First-principles data

With r²SCAN+rVV10, we obtain for tetragonal Bi2ClNdO4 (space group P4/mmm) an incompressibility of 79 GPa.
With r2SCAN, we obtain for orthorhombic GeHfMn (space group Pnma) an incompressibility of 129 GPa.
With r2SCAN, we obtain for cubic CaHf3N4 (space group Pm-3m) an incompressibility of 242 GPa.
With r²SCAN+rVV10, we obtain for monoclinic praseodymium metaborate (PrB3O6) (space group C2/c) an incompressibility of 141 GPa.
Calculations on triclinic As2Co2O8Sr (space group P-1) with r²SCAN+U yield an incompressibility of 73 GPa.
With r2SCAN, we obtain for FeIr (space group Pm-3m) an incompressibility of 256 GPa.
Calculations on rhombohedral In2SY2 (space group R-3m) with r2SCAN yield an incompressibility of 59 GPa.
With r2SCAN, we obtain for orthorhombic AgNa2Sb (space group Cmcm) an incompressibility of 27 GPa.
Calculations on monoclinic O4TeZn (space group P2/c) with r²SCAN+rVV10 yield an incompressibility of 156 GPa.
With r²SCAN+U, we obtain for cubic Ba2MgMoO6 (space group Fm-3m) an incompressibility of 134 GPa.
Calculations on orthorhombic In9Ir4La11 (space group Cmmm) with r2SCAN yield an incompressibility of 56 GPa.
With r2SCAN, we obtain for tetragonal AgCdCuSe4Si (space group I-4) an incompressibility of 60 GPa.
With r2SCAN, we obtain for chalcopyrite lithium indium diselenide an incompressibility of 34 GPa.
With r2SCAN, we obtain for cubic Cu4GdIn (space group F-43m) an incompressibility of 114 GPa.
Calculations on tetragonal ordered PtSe0.25S0.75 (space group P-4m2) with r2SCAN yield an incompressibility of 137 GPa.
Calculations on orthorhombic terbium(III) telluride (Tb2Te3) (space group Fddd) with r2SCAN yield an incompressibility of 34 GPa.
Calculations on hexagonal La7Pt3 (space group P63mc) with r2SCAN yield an incompressibility of 48 GPa.
Calculations on monoclinic BCuF5 (space group C2/c) with r2SCAN yield an incompressibility of 24 GPa.
With r²SCAN+U, we obtain for monoclinic BaCrO6Te (space group C2) an incompressibility of 99 GPa.
Calculations on Ba4LaO5 (space group I4) with r2SCAN yield an incompressibility of 75 GPa.
With r²SCAN+rVV10, we obtain for In2TeSe (space group P-6m2) an incompressibility of 25 GPa.
With r²SCAN+rVV10, we obtain for monoclinic gallium(III) sulfide (space group Cc) an incompressibility of 42 GPa. In the lab, it shows a bulk modulus of 49 GPa (powder, high-pressure X-ray diffraction data of Lai et al.).
Calculations on trigonal CoCuSn2Zr2 (space group P3m1) with r2SCAN yield an incompressibility of 115 GPa.
Calculations on tetragonal F4Li2Mg (space group P4122) with r²SCAN+rVV10 yield an incompressibility of 69 GPa.
Calculations on monoclinic As2BaO6 (space group C2/c) with r2SCAN yield an incompressibility of 69 GPa.
Calculations on SrAlSi (space group P-6m2) with PBEsol yield an incompressibility of 56 GPa.
With r2SCAN, we obtain for Hf3AlC2 MAX phase (space group P63/mmc) an incompressibility of 165 GPa.
Calculations on LiCr2Mo3O12 (space group P-1) with r²SCAN+U yield an incompressibility of 76 GPa.
With r2SCAN, we obtain for rhombohedral molybdenum trifluoride (MoF3) (space group R-3c) an incompressibility of 22 GPa.
Calculations on rhombohedral O13Sc2Zr5 (space group R3) with r2SCAN yield an incompressibility of 211 GPa.
Calculations on orthorhombic AsIn3S2 (space group Pmn21) with r²SCAN+rVV10 yield an incompressibility of 32 GPa.
With r2SCAN, we obtain for monoclinic Al4As4CdS (space group Cm) an incompressibility of 69 GPa.